Compound	Space group	System	Method	Remark	Result	experiment
trigonal NbW₃S₅Te₃	#156	N_S (site 3 of 5), 1 of 15 replaced	r2SCAN+D3(BJ)-ATM+SOC	doubtful	density of states within about 0.4 eV of the Fermi energy 0.359 states/eV per atom	-
InGa2NAs2	Imm2	Si substituting for Ga (next to 4 As), 25% Si	OFR2	-	density of states within about 0.4 eV of the Fermi energy 0.180 states/eV per atom	-
trigonal Ti₃AgS₆	#163	neutral Ag_Ti (site 1 of 2), 40-atom host supercell	DFT (r2SCAN)	-	density of states within about 0.4 eV of the Fermi energy 0.456 states/eV per atom	-
tetragonal MgLa₂Sn₉	#123	neutral Mg_Sn (site 2 of 4), 24-atom host supercell	DFT (PBEsol)	-	density of states within about 0.4 eV of the Fermi energy 0.524 states/eV per atom	-
tetragonal SrCa₃Au₄	#123	-	DFT-LDA	-	density of states within about 0.4 eV of the Fermi energy 0.625 states/eV per atom	-
monoclinic NbWS₃Se	#6	neutral V_Nb, 36-atom host supercell	GFN1-xTB (tight binding)	-	density of states within about 0.4 eV of the Fermi energy 0.551 states/eV per atom	-
InCuBi	F-43m	-	DFT (PBEsol)	doubtful	density of states within about 0.4 eV of the Fermi energy 0.523 states/eV per atom	-
YSc2Pd4Zn	R-3m	-	DFT (PBEsol)	-	density of states within about 0.4 eV of the Fermi energy 0.622 states/eV per atom	-
CrNbCN	R3m	Mo substituting for Nb, 1 in 7	DFT (PBEsol)	-	density of states within about 0.4 eV of the Fermi energy 0.483 states/eV per atom; near-EF spin polarization 24.10 %; cell spin magnetic moment 12.12 μ_B; largest single-site spin moment (m_max) 1.762 μ_B	-
PdGa4Al	I4/mcm	Ni substituting for Pd, 1 in 4	DFT (PBEsol)	doubtful	density of states within about 0.4 eV of the Fermi energy 0.264 states/eV per atom	-
SnSi5C3Ge3	Pmm2	neutral C vacancy (site 3 of 3), 48-atom cell	r2SCAN+SOC	-	density of states within about 0.4 eV of the Fermi energy 0.141 states/eV per atom	-
cubic Co₂FeAl	#225	-	PBEsol+SOC	-	density of states within about 0.4 eV of the Fermi energy 0.482 states/eV per atom; largest single-site spin moment (m_max) 2.708 μ_B; magnitude of the largest atomic orbital magnetic moment 0.051 μ_B	CoFe0.5Al0.5 (Pm-3m): ordered moment = 2.68 μB (film, 10 nm, for Fe, 300 K, XMCD sum rules)
trigonal HfZr₃N₂	#164	-	rMS-RPBEl	-	density of states within about 0.4 eV of the Fermi energy 0.714 states/eV per atom	-
Y6As2Sb3Bi	P-1	Ge substituting for Sb (site 2 of 2), 1 in 12	HSEsol	-	density of states within about 0.4 eV of the Fermi energy 0.124 states/eV per atom	-
tetragonal RuAl₅	#140	neutral V_Al (2-fold site), 24-atom host supercell	DFT (r2SCAN)	-	density of states within about 0.4 eV of the Fermi energy 0.451 states/eV per atom	-
tetragonal Ti₂MnIr₂NiAl₂	#115	Ag_Ni, 1 of 4 replaced	r2SCAN+SOC	-	density of states within about 0.4 eV of the Fermi energy 0.374 states/eV per atom	-
famatinite Cu₃SbS₄	-	-	optB88-vdW	-	density of states within about 0.4 eV of the Fermi energy 0.408 states/eV per atom	-
SrPd6Si4	P-6m2	Ag substituting for Pd (12-fold site), 1 in 18	hybrid DFT (HSE06)	-	density of states within about 0.4 eV of the Fermi energy 0.314 states/eV per atom	-
cubic YNi₄In	#216	-	DFT (PBEsol)	-	density of states within about 0.4 eV of the Fermi energy 0.784 states/eV per atom	-
triclinic Hf₄SSe₄Te₃	#1	Ta_Hf (next to 2 Se and 4 Te), 1 of 8 replaced	r2SCAN+D3(BJ)	-	density of states within about 0.4 eV of the Fermi energy 0.261 states/eV per atom	-
AuBe5-type UPt₅	-	Au_Pt (6-fold site), 5% Au doping	DFT (PBEsol)	-	density of states within about 0.4 eV of the Fermi energy 1.415 states/eV per atom; near-EF spin polarization 52.36 %; cell spin magnetic moment 2.807 μ_B; largest single-site spin moment (m_max) 0.907 μ_B	-
orthorhombic Ir₄CuAl₃	#69	-	r2SCAN+SOC	doubtful	density of states within about 0.4 eV of the Fermi energy 0.388 states/eV per atom	-
monoclinic Ba₂CaPt₇Al₂	#12	Cd_Al, 1 of 6 replaced	DFT (r2SCAN)	-	density of states within about 0.4 eV of the Fermi energy 0.383 states/eV per atom	-
monoclinic Mo₃Al₈	#12	Ag_Al (site 4 of 4), 1 of 24 replaced	DFT (PBEsol)	-	density of states within about 0.4 eV of the Fermi energy 0.343 states/eV per atom	-
rhombohedral Ta₃Nb₃Co₇	#160	W_Ta (16-fold site), 1 of 12 replaced	DFT (PBEsol)	-	density of states within about 0.4 eV of the Fermi energy 1.222 states/eV per atom	-
tetragonal Y₂Au₄ZnGa₃	#115	-	hybrid DFT (HSE06)	-	density of states within about 0.4 eV of the Fermi energy 0.391 states/eV per atom	-
211 MAX phase Nb₂AlC	-	Au_Al, 1 of 8 replaced	DFT (r2SCAN)	-	density of states within about 0.4 eV of the Fermi energy 0.395 states/eV per atom	-
Ru2Al3	I4/mmm	Pd substituting for Ru, 1 in 18	hybrid DFT (HSE06)	-	density of states within about 0.4 eV of the Fermi energy 0.186 states/eV per atom	-
monoclinic Ta₂W₃S₅Se₅	#8	-	TM	-	density of states within about 0.4 eV of the Fermi energy 0.250 states/eV per atom	-
monoclinic Ta₆MoC₇	#12	-	r2SCAN+SOC	-	density of states within about 0.4 eV of the Fermi energy 0.321 states/eV per atom	-
monoclinic Co₇NiSiGe₃	#6	Ga_Ge (site 3 of 3), 1 of 6 replaced	TM	-	density of states within about 0.4 eV of the Fermi energy 0.851 states/eV per atom; near-EF spin polarization -19.35 %; cell spin magnetic moment 8.528 μ_B; largest single-site spin moment (m_max) 0.891 μ_B	-
cubic VMn₂As	#225	Ge_As, 1 of 8 replaced	DFT (PBEsol)	-	density of states within about 0.4 eV of the Fermi energy 0.574 states/eV per atom	-